First-principles data

With DFT (r2SCAN), we obtain for TaMo2 (I4/mmm) a net spin moment of 0.00 μB per atom.
Calculations on CaN (C2/m) with r2SCAN+rVV10 yield a heat of formation of -0.91 eV per atom.
With r2SCAN+rVV10, from the optical spectrum, we obtain for CaIr$_2$B$_2$ (#70) a plasma frequency ω$_p$ of the free electrons of 2.52 eV.
With DFT (r2SCAN), we obtain for hexagonal zirconium monoxide a heat of formation of -2.91 eV per atom.
With DFT (r2SCAN), we obtain for K2SnF6 (P31c) a largest squared coupling factor of the longitudinal thickness mode of 10.9 %, an e$_{33}$,max of 0.47 C/m², a maximum e$_{31}$,f of 0.28 C/m², a highest thin-film figure of merit for energy harvesting (e31,f²/ε) of 1.1 GPa, a d$_h$ of 30.3 pC/N and a minimum principal piezoelectric strain coefficient for a field along the polar axis of 7.8 pC/N.
With Boltzmann equation in r2SCAN, with Ba's mass set to 48, we obtain for BaAl$_2$Ge$_2$O$_8$ (#148) (temperature: 300, mass of: Ba, mass: 48.0) an off-diagonal share of the phonon thermal conductivity at room temperature from r2SCAN Boltzmann transport with one atomic species assigned a different mass of 7 %, a Γ$_{4ph}$/Γ$_{total}$ of heat-carrying phonons at room temperature (r2SCAN, BTE, mass of one element changed) of 10 % and a phonon mean free path at 50% cumulative lattice thermal conductivity at room temperature (BTE, r2SCAN, one element's mass changed) of 9.9 nm.
Calculations on GaBr$_3$Cl$_6$ (#148) with hybrid DFT (HSE06) yield a calculated minimum direct band gap of 3.39 eV.
Calculations on cesium dichloroiodide (#166) with HSE06+D3 yield a calculated energy gap of 3.40 eV.
Calculations on lead dioxide (#225) with DFT (r2SCAN) yield a crystal density of 10.56 g/cm³, an E$_{hull}$ (compound itself excluded from the hull) of 120 meV atom⁻¹, a cohesion energy of 3.68 eV per atom and a DOS(E$_F$) of 0.13 per eV per atom. In experiments on PbO2 (P42/mnm), the cohesive energy is 970.7 kJ/mol (298.15 K, atomisation enthalpy at 298 K). In experiments on PbO2 (tetragonal, P42/mnm), the density is 9375 kg/m³ (293 K).
Calculations on lutetium tantalate (#88) with DFT (r2SCAN) yield a highest Γ-point phonon frequency without LO–TO splitting of 816 cm^-1, a phonon frequency ω of the strongest Raman-active mode with 120 < ω < 400 cm⁻¹ of 325 cm^-1, an absolute Raman efficiency of the dominant line in the 120–400 cm⁻¹ window of 180.1 10⁻⁹ per cm and steradian, a total Raman efficiency S$_{tot}$ in the 120–400 cm⁻¹ window without LO lines of 458.0 10⁻⁹ per cm and steradian and a Raman peak area ratio A(strongest, 120–400 cm⁻¹)/A(total above 50 cm⁻¹) for non-LO modes of 17 %.
Calculations on antimony trifluoride (#148) with r2SCAN+D4 yield an average volume per atom of 16.9 Å3/atom. Experimentally, SbF3 (Ama2) has a volume of 16.76 Å³/atom (diffraction).
With DFT (r2SCAN), we obtain for Li$_3$PdPt$_2$ (#164) a r2SCAN square-wire resistivity ρ (w = 8 nm, T = 300 K) of 8.0 μΩ·cm.
Calculations on MgHgIn (#107) with DFT (r2SCAN) yield a crystal density of 8.13 g/cm³, an E$_{hull}$ (compound itself excluded from the hull) of 78 meV atom⁻¹, a cohesion energy of 1.60 eV per atom and a DOS(E$_F$) of 0.40 per eV per atom.
Calculations on tungsten diselenide (#187) with r2SCAN+D4 yield a smallest separation ΔE$_{min}$ to the next band for near-edge hole states of 1.32 eV, a smallest principal effective mass of holes of 0.91 m0, a m$_h$* along the heaviest direction of 1.03 m0, an energy separation to the next band at the valence band maximum of 1.44 eV and an average in-plane m$_h$* of 1.03 m0. In experiments on WSe2 (monolayer, P63/mmc), the hole mass is 0.45 m_e (monolayer, temperature dependence of Shubnikov-de Haas oscillation amplitude).
Calculations on Tl$_3$ScCl$_6$ (#225) with DFT (r2SCAN) yield a m$_e$* of 1.09 m0.
Calculations on NaCaAs (#189) with DFT (r2SCAN) yield a calculated energy gap of 1.50 eV.
With a calculation of effective masses (r2SCAN on HSE06's structure, without spin-orbit coupling), we obtain for TlLaO2 (R-3m) a r²SCAN mean hole effective mass m$_h$* of 0.77 m0, a DOS effective mass of electrons m$_{de}$ of 2.12 m0, a minimum directional electron effective mass of 0.48 m0, a heaviest principal electron mass of 3.15 m0, an energy separation to the next conduction band at the CBM of 2.55 eV and a valence-band DOS effective mass of 1.76 m0.
With hybrid DFT (HSE06), we obtain for RbAgCl$_2$ (#63) a calculated minimum direct band gap of 3.75 eV, a crystal density of 3.54 g/cm³ and an E$_{hull}$ (compound itself excluded from the hull) of -5 meV atom⁻¹.
With DFT (r2SCAN), we obtain for K$_2$Sr$_2$Sb$_4$I$_3$ (#139) a lowest principal plasma energy of 0.02 eV, a solar absorptance α$_s$ (flat surface) of 41 %, a plasmonic FOM (−Re ε/Im ε) at 633 nm of 3.04, a reflectance (633 nm) of 65 % and a visible light transmission (VLT) at 10 nm film thickness of 89 %.
With r2SCAN+rVV10, we obtain for Rb$_2$Mo$_3$As$_3$ (#187) a degree of current spin polarization (negative when minority-spin dominated) of 0.0 %, a √⟨v_F²⟩ of 2.78 10⁵ m/s, a minimum directional plasma frequency of 0.66 eV, a ρλ product of 63.9 10⁻¹⁶ Ω m², a ρ × λ (best axis) of 27.2 10⁻¹⁶ Ω m² and a ρ$_{0λ}$ along the worst transport axis of 195.1 10⁻¹⁶ Ω m².
With hybrid DFT (HSE06), we obtain for Cs$_2$LiYF$_6$ (#225) a net spin moment of 0.00 μB per atom.
With DFT (r2SCAN), we obtain for Sr$_2$Ni$_5$Si$_3$ (#164) a heat of formation of -0.53 eV per atom.
With DFT (r2SCAN), we obtain for PbTa$_2$Se$_4$ (#160) (remark: the magnetic order is undecided) a maximum local magnetic moment of 0.19 Bohr magnetons, a volume magnetization μ$_{0M}$ of 0.03 T, a magnitude of the spin polarization at the Fermi level of 24 % and a ferromagnetic stabilization energy relative to the lowest competing magnetic order of 2 meV per magnetic atom.
With optB86b-vdW, we obtain for Rb2TlSn3I9 (P4/mmm) a net spin moment of 0.00 μB per atom.
Calculations on NaBBr4 (#121) with r2SCAN, of the electrons alone, at long wavelengths yield a n$_{max}$ − n$_{min}$ of 0.011 and an optical index n of 1.745.
Calculations on CdIn$_4$I$_6$ (#128) with r2SCAN+rVV10 yield a net spin moment of 0.00 μB per atom.
Calculations on 1T-silicon ditelluride with r2SCAN+rVV10 yield a heat of formation of 0.04 eV per atom.
With rev-vdW-DF2, we obtain for CaBiBr$_2$ (#166) a crystal density of 4.89 g/cm³ and an E$_{hull}$ (compound itself excluded from the hull) of 39 meV atom⁻¹.
Calculations on CuTe$_2$I (#14) with r2SCAN+rVV10 yield an average volume per atom of 32.9 Å3/atom. Experiment gives it a volume of 30.99 Å³/atom (diffraction).
Calculations on scheelite-type sodium yttrium molybdate (#82) with hybrid DFT (HSE06) yield a heat of formation of -2.43 eV per atom.
Calculations on scandium arsenide (#225) with PET-OMAD, Reuss's bound at 300 K (on a structure that the potential relaxed and DFT didn't) yield a Reuss bulk modulus at room temperature from a machine-learning interatomic potential of 82 GPa.
Calculations on CsRbNaPO$_4$ (#11) (temperature: 300) with Boltzmann equation in PET-MAD, on a structure that the potential relaxed and DFT didn't yield a κ$_C$/(κ$_P$ + κ$_C$) at room temperature (phonon BTE, ML potential) of 29 %, a four-phonon scattering fraction for heat-carrying phonons at room temperature (BTE, MLIP) of 20 % and a phonon mean free path at 50% cumulative lattice thermal conductivity at room temperature (BTE, machine-learning potential) of 4.6 nm.